First-principles data

According to PET-OMat-S (machine-learned potential), Cu₃AsS₃Se (Cm) has a volume of 19 Å³/atom.
At the PBEsol+D3 level, Ga2SeS (R3m) (remark: without LO-TO splitting) shows a top optical phonon of 342 cm-1. When GaSe0.5S0.5 (alloy, layered hexagonal, P63/mmc) is measured, the highest zone-centre phonon is 340 cm⁻¹ (Raman spectroscopy).
At the r2SCAN+rVV10 level, Se₂S (P1) shows a computed band gap of 1.4 eV.
According to LAK, the indium aluminum sulfide InAlS₃ (Pm3̄m) has a volume of 21 Å³/atom.
At the r²SCAN level, Mg₃CdBeSeTe₄ (Cm) shows an energy of formation of -0.9 eV/atom.
According to rVV10, C10H4Cl4N2O2 (C2/c) (remark: without LO-TO splitting) has a top optical phonon of 3091 cm-1.
According to LDA, the Ni-Fe compound NiFe (Pm3̄m) (remark: doubtful: it includes the strain energy of another functional's geometry) has an energy relative to the P42/mmc structure of 161.6 meV/atom.
According to PBEsol, the Cu-Sn compound Cu₃Sn₄ (P3̄m1) has a density of states within about 0.2 eV of the Fermi level of 0.339 states/eV per atom.
At the r²SCAN level, gallium(III) sulfide (Ga₂S₃) (I4₁md) (+2% uniaxial strain along [001]) shows a volume of 25 Å³/atom. As measured, unstrained Ga2S3 (Cc) has a volume of 21.34 Å³/atom (294 K, diffraction).
At the TM level, KHCl₂ (R3̄m) shows a hole mass (harmonic mean over directions) of 1.915 m_e.
At the r²SCAN level, the barium iron cobalt carbide Ba₆FeCoC₈ (P1̄) shows a density of states within about 0.4 eV of the Fermi level of 0.382 states/eV per atom, a spin polarisation near the Fermi level of -14.36 % and a largest spin moment on one atom of 1.781 μB.
At the PBEsol level, the strontium calcium hafnium oxide SrCaHf₂O₆ (P4/mmm) shows an energy of formation of -3.3 eV/atom.
At the HSE06 level, the Hf-Ni-Zn compound HfNi₂Zn (P4/mmm) shows a density of states within about 0.2 eV of the Fermi level of 0.436 states/eV per atom, a mean Fermi velocity of 5.814 10⁵ m/s, a shear modulus (Hill average) of 55.64 GPa, a Young's modulus (Hill average) of 148.1 GPa, an elastic constant C11 of 205.8 GPa and an elastic constant C12 of 113.9 GPa.
At the PBEsol level, the Al-Cr-Rh-Ga compound AlCrRh₄Ga₂ (P4/mmm) (at 12 GPa) shows a change in volume of -4.822 %.
At the r²SCAN level, TlHBr₂ (I4/mcm) (+1.5% shear strain between [110] and [001]) shows a mean electron mass of 0.31 m_e.
At the LDA level, calcium hexafluorotitanate (CaTiF₆) (R3̄) (remark: doubtful: it relaxed to a cell whose proportions differ from the given one's by over 8%) shows a volume of 14 Å³/atom. In experiments on CaTiF6 (R-3m), the volume is 16.99 Å³/atom (diffraction).